Calculated properties

formula	symmetry	case	theory	volume [Å3/atom]	lab value
wurtzite AgBr	#186	-	PET-OMAD-S+D3(BJ) (machine-learned potential)	27.8	AgBr (Fm-3m): volume = 24.07 Å³/atom (diffraction)
B19 MoIr	-	-	LDA	14.2	volume = 14.64 Å³/atom (diffraction)
C15 YIr2	Fd-3m	-	r2SCAN	17.9	volume = 17.75 Å³/atom (diffraction)
rock-salt CaS	#225	-	PBEsol+D3	22.0	volume = 23.03 Å³/atom (diffraction)
Ag	-	-	PET-OMAD-S (machine-learned potential)	16.6	volume = 17.05 Å³/atom (293 K, diffraction)
NbIr	#51	-	PBE	16.3	NbIr (P4/mmm): volume = 15.65 Å³/atom (diffraction)
tetragonal TiH2	-	-	LDA	6.8	volume = 7.25 Å³/atom (diffraction)
TaRuCo2	P4/mmm	-	optB88-vdW	12.9	-
Ca3PCl3	#221	-3% biaxial strain in the (001) plane	PET-MAD-S 1.6+D3(BJ) (machine-learned potential)	24.4	unstrained Ca3PCl3 (Pm-3m): volume = 26.22 Å³/atom (diffraction)
Ca3NSb	Pm-3m	-	PBEsol	22.1	volume = 22.87 Å³/atom (diffraction)
NiAgCu2	#139	-	PET-OMat-S (machine-learned potential)	13.0	-
hawleyite (CdS)	-	-	PBE+D3(BJ)	25.3	volume = 24.81 Å³/atom (diffraction)
cubic Na2S	-	-	PBE	23.5	volume = 23.39 Å³/atom (diffraction)
PdAgSnSb	P3m1	-	PBE	23.0	-
ordered Cd0.5Zn0.5Se	#115	-	r2SCAN	25.7	-
Cu2O	Pn-3m	-1% biaxial strain in the (001) plane	WC	12.7	unstrained Cu2O (Pn-3m): volume = 12.97 Å³/atom (diffraction)